DFT results

Calculations on chromium silicon telluride (CrSiTe3) (R-3) with PBEsol+SOC yield a magnetic moment per atom of 0.60 μB/atom. As measured, it has a saturation moment per atom of 0.6 μB (layered van der Waals honeycomb, single crystal, 2 K, isothermal magnetization).
With r²SCAN+D3(BJ), we obtain for β-gallium(II) sulfide a calculated direct gap Eg,dir of 2.227 eV. Experimentally, GaS (P63/mmc) has a smallest direct gap of 2.83 eV (single crystal, 298 K, peak position, possibly excitonic, reflection peak).